First-principles data

PBE+D3(BJ) run on ordered MoSe1.5Te0.5 (P3m1, trigonal), P3m1 chemical order, 24% hetero-pairs finished: calculated bandgap energy = 0.56 eV; vs observed: MoSe1.5Te0.5 (alloy, P63/mmc): optical gap = 1.42 eV (1 layer, photoluminescence peak)
MACE-MPA-0 (machine-learned potential) run on Pb2HfRuO6 (P4/mmm, tetragonal) finished: heat of formation = -1.89 eV per atom
DFT-r2SCAN run on ScGaO3 (R32, rhombohedral), (0001) in-plane biaxial strain of -1.2% finished: calculated bandgap energy = 4.80 eV
DFT-PBEsol run on Co2Ni2Cu (R3m, rhombohedral), (0001) in-plane biaxial strain of +1.5% finished: D(E) averaged from about 0.2 eV below to about 0.2 eV above E_F = 1.078 states/eV per atom, spin polarization P close to the Fermi level = -69.02 %, largest atomic spin magnetic moment = 1.598 Bohr magnetons